According to PBE, cubic Pt (platinum) (#225) has a cell volume per atom of 15.6 Å³/atom. Measurements on Pt (Fm-3m) find a volume of 15.08 Å³/atom (diffraction).
According to PBEsol, a two-dimensional (2D) nanosheet of MoSe<sub>2</sub> (molybdenum(IV) selenide) (lattice fixed to that of MoS<sub>2</sub>) has an average electron effective mass of 0.53 m_0.
At the r²SCAN level, cubic BaTiO3 (Pm-3m) (+2.4% biaxial strain in the (001) plane, other dimensions held) shows an average electron effective mass of 0.68 m_0. Measurements on unstrained BaTiO3 (phase not stated) find an electron mass of 10 m_e (smallest effective mass, slightly oxygen-deficient).
According to LDA, trigonal WVN<sub>2</sub> (#156) (sheared by +3.6% between the [1-100] and [11-20] axes) has an average nearest-neighbor distance of 1.872 Å, a minimum first-shell distance around W of 1.956 Å and a distance from tungsten to the furthest atom in its first coordination sphere of 2.079 Å.